DFT results

Within r²SCAN, FePd2Cu (space group I4/mmm, #139) is found to have a cell volume per atom of 13.5 Å³ per atom.

Within OFR2, TmH3 (thulium trihydride) (space group P6_3/mmc, #194) is found to have an average DOS within approximately ±0.2 eV of the Fermi level of 0.672 states/eV per atom, a spin polarization around the Fermi energy of -92.17 % and a largest on-site spin moment of 1.751 μ_B.

the c-silicon (311) surface (film thickness: 9.8 Å, termination: H) was studied in LAK (remark: doubtful: it includes the strain energy of another functional's geometry), where its surface energy referenced to the bulk and molecular H2 equals 0.256 J m⁻².

Cl_O in BaTaRhO6 (space group P312, #149) (Cl doping level: 5.56%) was studied in r²SCAN, where its a equals 5.314 angstrom, its c-axis lattice parameter equals 5.813 angstrom, its ⟨d⟩ from the doped site to its 2 NNs equals 2.539 angstrom and its volumetric strain based on volume per atom equals 2.882 %.

the Zr4CN3 (11-20) surface (space group P-3m1, #164) (slab thickness = 4.8 Å) was studied in r²SCAN, where its nearest-neighbor distance averaged over all atoms equals 2.122 angstrom, its film thickness (nucleus to nucleus) equals 3.110 angstrom and its minimum nearest-neighbour distance equals 2.045 angstrom.

Al_Ge (4-fold site) in LiLaGe2 (space group Pnma, #62) (sublattice concentration 1/16) was studied in PBEsol, where its average DOS within approximately ±0.4 eV of the Fermi level equals 0.296 states/eV per atom.

Within MS2, Cr3Si-type Mo3Pt is found to have an average DOS within approximately ±0.4 eV of the Fermi level of 0.970 states/eV per atom.

Mo2CoIr2Si4 (space group Imm2, #44) was studied in BEEF-vdW, where its average DOS within approximately ±0.4 eV of the Fermi level equals 0.532 states/eV per atom.

Within LDA, a two-dimensional (2D) nanosheet of Mo2SSe2Te (space group Cm, #8) (1 monolayer) is found to have a calculated band-gap energy of 1.43 eV.

V_In^0 (site 2 of 2) in Sc3In3Ga2N8 (space group C2/m, #12) (48-atom simulation cell, with respect to the elemental phases) was studied in PET-OMat-S (machine-learned potential), where its E_f equals 3.04 eV.

V_Ga^0 (site 1 of 6) in Ga6P3As2Sb (space group Pm, #6) (24 atoms per supercell) was studied in BEEF-vdW, where its calculated energy of the lowest unoccupied state relative to the highest occupied state equals 0.000 eV.

Fe_Mo in D019 MoCo3 (sublattice concentration 1/6) was studied in PBEsol, where its a equals 5.020 angstrom, its c-axis lattice parameter equals 4.026 angstrom, its ⟨d⟩ from the doped site to its 12 NNs equals 2.491 angstrom and its volumetric strain based on volume per atom equals -0.861 %.

Within LDA, the Y2Sc2Ge2N (100) surface (space group I4/mmm, #139) (slab thickness = 10.6 Å) is found to have an electron work function of 3.48 eV.

Zr6Bi2SbO6 (space group Fmmm, #69) was studied in PBEsol (remark: doubtful: it relaxed to a cell whose proportions differ from the given one's by over 8%), where its cell volume per atom equals 15.7 Å³ per atom.

Within vdW-DF3-opt2, CdSiPAs (space group Cc, #9) is found to have a calculated band-gap energy of 1.18 eV.

Within r²SCAN, Nb substituting for Si in SiO2 (space group P6322) (1 in 12) is found to have an a of 5.106 angstrom, a c-axis lattice parameter of 8.701 angstrom and a volumetric strain based on volume per atom of 4.407 %.

the RbGeSbBr6 (11-20) surface (space group P312, #149) (slab thickness = 3.6 Å) was studied in HSE06 (remark: doubtful: it includes the strain energy of another functional's geometry), where its surface energy γ equals 0.12 J m⁻².

Within PBEsol, the Y2Sb (100) surface (space group P4/nmm, #129) (slab thickness = 8.8 Å) is found to have an average DOS within approximately ±0.2 eV of the Fermi level of 1.172 states/eV per atom.

Within r²SCAN, the UHg2 (11-20) surface (space group P6/mmm, #191) (slab thickness = 10.1 Å) is found to have an average DOS within approximately ±0.2 eV of the Fermi level of 0.909 states/eV per atom, a spin polarization around the Fermi energy of 11.17 % and a largest on-site spin moment of 3.157 μ_B.

O_i^0 in CsAgC2 (space group P4_2/mmc, #131) (32-atom simulation cell, with respect to the elemental phases) was studied in HSE06, where its E_f equals -1.66 eV.

Within HSE06, the Cu3Si2 (10-11) surface (space group R-3m, #166) (slab thickness = 4.6 Å) is found to have an electron work function of 4.32 eV.

Within r²SCAN, V_Sn^0 (next to 4 Au and 2 Cu) in Au2Cu3InSn6 (space group Cm, #8) (36 atoms per supercell) is found to have an average DOS within approximately ±0.4 eV of the Fermi level of 0.347 states/eV per atom.

Within r²SCAN, v_V^0 (site 1 of 3) in V6MoFe (space group P4/mmm, #123) (32 atoms per supercell) is found to have an average outward displacement of the defect's nearest neighbors of -0.069 angstrom and a maximum change in position of a host atom of 0.072 angstrom.

Within HSE06, BaSiS3 (space group C2/m, #12) is found to have an a of 11.10 angstrom, a lattice constant b of 8.971 angstrom, a c-axis lattice parameter of 5.148 angstrom, a crystallographic density Dx of 3.395 g/cc, a nearest-neighbor distance averaged over all atoms of 2.323 angstrom and a β (conventional cell) of 93.32 deg.

Within vdW-DF3-opt2, Bi3GaS3Te2Se (space group Pm, #6) (remark: doubtful: it includes the strain energy of another functional's geometry) is found to have a ΔHf of -0.37 eV atom⁻¹.

Cu3Sn (space group P63/mmc) was studied in r²SCAN, where its cell volume per atom equals 14.1 Å³ per atom. In experiments on Cu3Sn (Cmcm), the volume is 14.28 Å³/atom (293 K, diffraction).

Within HSE06, Ta5WC6 (space group C2/m, #12) is found to have an average DOS within approximately ±0.4 eV of the Fermi level of 0.303 states/eV per atom.

Within r²SCAN, the YPo (10-10) surface (space group Fm-3m, #225) (slab thickness = 7.6 Å) is found to have a surface energy γ of 0.61 J m⁻².

A neutral V vacancy in ZrVF6 (space group I4/mmm) (32-atom cell) was studied in r²SCAN, where its average outward displacement of the defect's nearest neighbors equals 0.099 angstrom and its maximum change in position of a host atom equals 0.113 angstrom.

Within PBEsol, V_N^0 in TiMoCN (space group P6_3mc, #186) (32 atoms per supercell) is found to have an average DOS within approximately ±0.4 eV of the Fermi level of 0.624 states/eV per atom, a spin polarization around the Fermi energy of 5.60 %, a total magnetic moment per cell of 5.016 μ_B and a largest on-site spin moment of 0.366 μ_B.

A two-dimensional (2D) nanosheet of MnGeSe4 (space group P2/m, #10) (1 monolayer) was studied in r²SCAN+rVV10, where its nearest-neighbor distance averaged over all atoms equals 2.487 angstrom, its thickness d from the bottommost to the topmost atom equals 2.921 angstrom, its a equals 3.510 angstrom and its lattice constant b equals 6.238 angstrom.

the Sc4InGeC2 (11-20) surface (space group P-6m2, #187) (slab thickness = 6.6 Å) was studied in MACE-MPA-0 (machine-learned potential), where its surface energy γ equals 1.21 J m⁻².